Simulation summary

Within HSE06, orthorhombic AgBiS (Pnma) is found to have a calculated direct gap Eg^dir of 0.61 eV.
orthorhombic TlSrCl3 (Pnma) was studied in HSE06, where its calculated direct gap Eg^dir equals 5.22 eV and its calculated Eg (with SOC) equals 4.90 eV.
perovskite RbMnF3 (Pm-3m) was studied in HSE06, where its calculated direct gap Eg^dir equals 5.57 eV.
Within HSE06, tetragonal strontium orthogermanate (I4/mmm) is found to have a calculated direct gap Eg^dir of 5.01 eV.
Within HSE06, C (Immm) is found to have a calculated direct gap Eg^dir of 1.55 eV. In experiments on C (diamond, Fd-3m), the smallest direct gap is 7.4 eV (298 K).
Within HSE06, tetragonal Ag3Hg2In3Te8 (P-4) is found to have a calculated direct gap Eg^dir of 0.65 eV.
Within HSE06, Zr3WN6 (Iba2) is found to have a calculated direct gap Eg^dir of 2.42 eV.
CaAg2O4 (I41/a) was studied in r2SCAN, where its calculated direct gap Eg^dir equals 1.43 eV.
Zn3Ga2O6 (R3m) was studied in HSE06, where its calculated direct gap Eg^dir equals 2.80 eV and its calculated Eg (with SOC) equals 2.79 eV.
Within HSE06, trigonal zinc tin nitride (P3m1) is found to have a calculated direct gap Eg^dir of 2.05 eV, a calculated Eg (with SOC) of 1.77 eV, a density of 7.27 g cm⁻³ and an energy relative to competing phases of 172 meV per atom.
orthorhombic barium digermanate (Cmce) was studied in HSE06, where its calculated direct gap Eg^dir equals 3.98 eV.
15R-ZnS (R3m) was studied in HSE06+D3, where its calculated direct gap Eg^dir equals 3.51 eV, its density equals 4.20 g cm⁻³ and its energy relative to competing phases equals -539 meV per atom. Experiment gives ZnS (phase not stated) a density of 4.04 g/cm³. Experiment gives ZnS (zincblende, F-43m) a band gap of 3.85 eV (19 K, measured value quoted from literature).
magnesium aluminum oxide spinel (Fd-3m) was studied in HSE06, where its calculated direct gap Eg^dir equals 7.24 eV.
Nd3BiO4Cl4 (Pmm2) was studied in HSE06 (remark: 4f levels left out), where its calculated direct gap Eg^dir equals 5.06 eV.
Cu2InAlTe4 (I-4) was studied in HSE06, where its calculated direct gap Eg^dir equals 1.56 eV, its calculated Eg (with SOC) equals 1.32 eV, its density equals 5.56 g cm⁻³ and its energy relative to competing phases equals 3 meV per atom.
Within HSE06, half-Heusler TaRuSb is found to have a calculated direct gap Eg^dir of 2.59 eV.